Simulation summary

Task: estimate the DFT-HSE06 result for Cs₂Cu₂HfSe₄ (P1).
Answer: formation energy per atom -1.06 eV atom⁻¹

Q: What does PET-MAD-S 1.6 (machine-learned potential) give for Al₁₃C₂ (R-3m)?
A: The frequency of the lowest Γ-point optical mode (negative values denote imaginary frequencies) is 81.17 cm-1.

Q: What does DFT-r2SCAN give for AlB2-type ZrB₂ (uniaxial strain ∥ [0001]: +1%)?
A: The mean lateral strain ε_lat is -0.185 %.

Q: What does RPA@r2SCAN give for NiPd₃InBi (P3m1)?
A: The formation energy per atom is -0.26 eV atom⁻¹.

Task: estimate the vdW-DF2 result for CdAl₄Sb₄Te (R3m) (remark: doubtful: it includes the strain energy of another functional's geometry).
Answer: formation energy per atom -0.32 eV atom⁻¹

Task: estimate the DFT (LDA) result for CCl₃F₃Ge (C2/m).
Answer: directionally averaged hole effective mass (harmonic mean) 2.157 m_e

Task: estimate the SevenNet-0 (machine-learned potential) result for Ir₅Ni (Cmmm).
Answer: formation energy per atom 0.02 eV atom⁻¹

Task: estimate the HSE06+D3(BJ) result for C₆H₂B₂Cl₂O₄ (P-1).
Answer: V/N 13.3 Å3/atom
In experiments on C6H2B2Cl2O4 (P-1), the volume is 13.04 Å³/atom (100 K, diffraction).

Task: estimate the DFT-r2SCAN result for PtCo₂CuRuAl₅ (Cm) (uniaxial strain ∥ [010]: +3%).
Answer: electronic density of states near the Fermi level (within about 0.2 eV) 0.592 states/eV per atom, strain energy per atom 8.130 meV/atom and applied uniaxial stress (σ > 0 for tension) 6.349 GPa

Q: What does optPBE-vdW give for CoAgSn6 (R-3)?
A: The formation energy per atom is 0.07 eV atom⁻¹.

Task: estimate the PBEsol+D3(BJ) result for In2TeSe (P-6m2) (remark: doubtful: it includes the strain energy of another functional's geometry).
Answer: formation energy per atom -0.28 eV atom⁻¹

Task: estimate the v2-sregTM result for SrLa3Mg4 (I41/amd).
Answer: electronic density of states near the Fermi level (within about 0.4 eV) 1.071 states/eV per atom